As measured, unstrained SnSe (Pnma) has a hole mass of 0.35 m_e (photoemission). As measured, unstrained SnSe (orthorhombic (GeS-type, Pnma)) has a smallest direct gap of 1.07 eV (single crystal, 20 K, photoreflectance). HSE06 gives β-SnSe (space group Cmcm, no. 63) (biaxially strained by +3% in the (001) plane) a computed smallest direct gap of 0.801 eV and a hole mass (harmonic mean over directions) of 0.117 m_e.
PBEsol gives orthorhombic BaSe2Mo2O11 (space group Cmc2_1, no. 36) (biaxially strained by +2.25% in the (010) plane) a computed smallest direct gap of 2.447 eV.
Experiment gives unstrained SiC (cubic, F-43m) a smallest direct gap of 6.0 eV (300 K). r²SCAN predicts that 87R-SiC (space group R3m) (-2.4% biaxial strain in the (11-20) plane) has a computed smallest direct gap of 3.480 eV.
GW (G0W0@r2SCAN) predicts that monoclinic NaSnCl3 (space group Cm, no. 8) has a computed smallest direct gap of 5.256 eV.
Experimentally, unstrained TiO2 (anatase, I41/amd) has a smallest direct gap of 3.5 eV. WC gives ramsdellite-type TiO2 (biaxially strained by +2% in the (100) plane) a computed smallest direct gap of 2.553 eV.
optB88-vdW predicts that triclinic C10H8Br2F2Sb2Pt (space group P-1, no. 2) (+2% biaxial strain in (100), no Poisson relaxation) has a computed smallest direct gap of 0.581 eV.
HSE06+D3 gives orthorhombic ZrCl2 (space group Fmm2, no. 42) a computed smallest direct gap of 2.079 eV.
HSE06 predicts that orthorhombic Cd2SnO4 (space group Fddd, no. 70) has a computed smallest direct gap of 2.142 eV, a hole mass (harmonic mean over directions) of 2.555 m_e and a median energy of the optical transitions of 8.225 eV.
LDA gives monoclinic C7H4I2Se (space group P2_1/m, no. 11) a computed smallest direct gap of 0.635 eV.
HSE06 gives tetragonal Be2STe (space group I-42d, no. 122) a computed smallest direct gap of 2.964 eV and a hole mass (harmonic mean over directions) of 0.542 m_e.
LDA predicts that TlAsP2S6 (space group P21) has a computed smallest direct gap of 1.727 eV.
DD-RSH-CAM gives triclinic In7BiO12 (space group P1, no. 1) (using the BiSb7O12 cell parameters) a computed smallest direct gap of 2.480 eV.
rev-vdW-DF2 predicts that Cu3TaS3Te (space group R3m) (+2% uniaxial strain along [1-100]) has a computed smallest direct gap of 2.154 eV.
r²SCAN gives tetragonal Y3Ta2N5O2 (space group I4/mmm, no. 139) (at a pressure of 5 GPa) a computed smallest direct gap of 0.789 eV.
HSE06 predicts that monoclinic Pb6Cd4Se4TeS5 (space group Pm, no. 6) has a computed smallest direct gap of 1.040 eV.
HSE06 predicts that orthorhombic Li2CdSiSe2Te2 (space group Fmm2, no. 42) has a computed smallest direct gap of 1.829 eV and a hole mass (harmonic mean over directions) of 0.673 m_e.
r2SCAN0 predicts that triclinic CF5NS2 (space group P-1, no. 2) has a computed smallest direct gap of 5.780 eV.
PBEsol predicts that tetragonal SrC4O4 (space group I4_1/amd, no. 141) (using the CaC4O4 cell parameters) has a computed smallest direct gap of 3.587 eV.
LDA+U predicts that tetragonal KLaTe4 (space group P4/nbm, no. 125) has a computed smallest direct gap of 0.989 eV.
Experiment gives AgInSe2 (I-42d) a band gap of 1.24 eV (chalcopyrite, direct). HSE06 predicts that chalcopyrite AgInSe2 (space group I-42d, no. 122) has a computed smallest direct gap of 0.982 eV and a median energy of the optical transitions of 5.459 eV.
evGW0@PBEsol gives MgAgInTe3 (space group Cm) (on the lattice of MgAgGaTe3) a computed smallest direct gap of 1.422 eV.
In the lab, unstrained HgS (α (cinnabar, hexagonal), P3121) shows a band gap of 2.0 eV. SCAN0 predicts that cinnabar (HgS) (space group P3_221, no. 154) ([1-100]–[11-20] shear strain: +3%) has a computed smallest direct gap of 3.423 eV.
HSE06 predicts that Cs2TeCl4Br2 (space group I4/mmm) has a computed smallest direct gap of 3.372 eV and a hole mass (harmonic mean over directions) of 1.538 m_e.
evGW0@r2SCAN gives Cu2InBTe4 (space group I-4) a computed smallest direct gap of 1.441 eV.
Experiment gives MgZn2O3 (alloy, P63mc) a band gap of 3.99 eV (film, optical transmission). HSE06 predicts that trigonal MgZn2O3 (space group P-3m1, no. 164) (biaxially strained by -0.8% in the (0001) plane) has a computed smallest direct gap of 3.361 eV, an energy relative to the unstrained cell of 1.545 meV/atom and a mean in-plane stress, positive in tension of -3.031 GPa.
rev-vdW-DF2 predicts that monoclinic ZnSnN2 (space group P2_1/c, no. 14) (remark: doubtful: the gap is so narrow that the bands may be crossed or inverted) has a computed smallest direct gap of 0.056 eV.
r²SCAN gives cubic LiZrIrSi (space group F-43m, no. 216) a computed smallest direct gap of 2.299 eV.
r²SCAN gives monoclinic CsCdSbP2 (space group C2/m, no. 12) (remark: doubtful: the gap is so narrow that the bands may be crossed or inverted) a computed smallest direct gap of 0.269 eV.
HISS predicts that rhombohedral CsVCl6 (space group R-3m, no. 166) has a computed smallest direct gap of 2.490 eV, a shear modulus (Hill average) of 1.91 GPa, a Young's modulus (Hill average) of 5.25 GPa, an elastic constant C11 of 12.75 GPa, an elastic constant C12 of 5.53 GPa and an elastic constant C13 of 2.60 GPa.
HSE06+D3(BJ) predicts that C10H12N2 (space group P21/c) has a computed smallest direct gap of 5.042 eV and a hole mass (harmonic mean over directions) of 2.188 m_e.
PBEsol gives M'-LuTaO4 (space group P2/c) (+1.5% biaxial strain in the (010) plane, other dimensions held) a computed smallest direct gap of 4.282 eV.
HSE06 predicts that rhombohedral SbScO3 (space group R3m, no. 160) has a computed smallest direct gap of 4.782 eV and a median energy of the optical transitions of 8.791 eV.